How well do first-principles methods describe rhombohedral Y2Fe17 (R-3m)?

Net moment
- calculated, r2SCAN: 2.262 μB/atom
- experiment: 1.737 μB (saturation moment per atom, 10 K, neutron powder diffraction)

Lattice constant a
- calculated, r2SCAN: 8.557 Å
- experiment: 8.48 Å ((R) rhombohedral)
- experiment: 8.5 Å (10 K, neutron powder diffraction)

Lattice constant c
- calculated, r2SCAN: 12.34 Å
- experiment: 12.45 Å ((R) rhombohedral)